Calculated properties

crystal & space group & case & functional & result & measured \\
\hline
IrO2 & P42/mnm & +0.5% biaxial strain in the (110) plane & MACE-MPA-0 (machine-learned potential) & strain energy per atom 0.978 meV per atom; mean biaxial stress (tension positive) 2.791 GPa & - \\
K$_2$PdCl$_4$ (potassium tetrachloropalladate(II)) & P4/mmm & +1.5% biaxial strain in the (001) plane & SCAN & strain energy per atom 1.005 meV per atom; mean biaxial stress (tension positive) 0.479 GPa & - \\
zinc-blende cadmium sulfide & F$\bar{4}$3m & - & DFT (PBE) & V/N 26 Å³/atom & volume 24.81 Å³/atom (diffraction) \\
MnFeNiO$_4$ & Imma & at 7.5 GPa & DFT (PBEsol) & cell length a 5.743 angstrom; lattice constant b 5.760 angstrom; c-axis length 8.040 angstrom; calculated density 5.831 g cm⁻³; average nearest-neighbor distance ⟨d$_{NN}$⟩ 1.887 angstrom; shortest bond length from Fe to its first coordination sphere 1.856 angstrom & - \\
BaSrRu$_2$O$_6$ & Fm$\bar{3}$m & - & DFT (PBEsol) & cell length a 7.899 angstrom; calculated density 7.051 g cm⁻³; average nearest-neighbor distance ⟨d$_{NN}$⟩ 2.138 angstrom; shortest bond length from O to its first coordination sphere 1.975 angstrom; longest O–X distance (X = first-shell neighbor) 1.975 angstrom & - \\
In$_2$SeS & P$\bar{6}$m2 & - & DFT (r2SCAN) & m$_e$* 0.14 m₀ & - \\
LuInGa$_2$O$_6$ & P$\bar{3}$m1 & - & DFT (PBEsol) & orientationally averaged effective hole mass (harmonic average) 1.984 m₀ & - \\
W$_3$MoS$_4$Se$_4$ & Pm & - & PBE+D3(BJ) & cell length a 5.563 angstrom; lattice constant b 3.216 angstrom; c-axis length 12.49 angstrom; calculated density 8.109 g cm⁻³; average nearest-neighbor distance ⟨d$_{NN}$⟩ 2.446 angstrom; β angle of the conventional unit cell 90.05 ° & - \\
Fe$_2$CoNi$_3$B$_6$ & Amm2 & - & DFT (PBE) & electronic density of states near the Fermi level (within about 0.4 eV) 0.448 states/eV per atom; spin polarization near E$_F$ -8.25 %; largest atomic spin magnetic moment 1.224 Bohr magnetons & - \\
CdHgAsBr & R3m & - & DFT (r2SCAN) & V/N 32 Å³/atom & - \\
CoPt$_2$Si$_6$ & I4/mmm & +6.75% shear strain between [100] and [001] & DFT (r2SCAN) & electronic density of states near the Fermi level (within about 0.2 eV) 0.159 states/eV per atom & - \\
Sn$_2$GeSeTe$_2$ & P3m1 & - & DFT (r2SCAN) & computed direct band gap 0.514 eV & - \\
In$_2$Ga$_2$SSe$_3$ & P3m1 & -2% biaxial strain in the (0001) plane & PBE+D3(BJ) & computed VBM–CBM gap 0.8 eV & - \\
Ba$_3$Hf$_3$Al$_2$ & P$\bar{4}$m2 & at 6 GPa & DFT (PBE) & electronic density of states near the Fermi level (within about 0.2 eV) 1.159 states/eV per atom & - \\
MgZn$_2$HgSe$_4$ & Pmm2 & +1% biaxial strain in the (001) plane & DFT (PBE) & strain energy per atom 0.797 meV per atom; mean biaxial stress (tension positive) 0.530 GPa & - \\
vacancy-ordered double perovskite rubidium hexachlorostannate & - & - & DFT (r2SCAN) & incompressibility 15 GPa & - \\
Cs$_4$MnNi$_3$F$_{12}$ & R$\bar{3}$m & - & DFT (PBEsol) & E$_{form}$ -2.2 eV atom⁻¹ & - \\
ScGa$_2$BP$_4$ & Pm & - & DFT (PBE) & average first-shell bond length around the P site 2.300 angstrom & - \\
Ni$_2$AuAg & Pmm2 & -3% uniaxial strain along [100] & EAM (force field) & strain energy per atom 5.192 meV per atom; uniaxial normal stress (compression negative) -4.063 GPa & - \\
CeN (cerium nitride) & Fm$\bar{3}$m & - & DFT (PBE) & V/N 16 Å³/atom & volume 15.73 Å³/atom (diffraction) \\
beta-potassium carbonate & C2/c & - & hybrid DFT (HSE06) & computed direct band gap 5.489 eV & - \\
TiSnS$_4$ & Imma & - & DFT (PBE) & V/N 22 Å³/atom & - \\
CaCH2O3Cl & C2/m & -2% biaxial strain in the (001) plane & DFT (PBEsol) & strain energy per atom 4.879 meV per atom; mean biaxial stress (tension positive) -3.176 GPa & - \\
MnFe$_2$Co & P3m1 & - & DFT (PBE) & net spin moment 0.4 μB per atom & - \\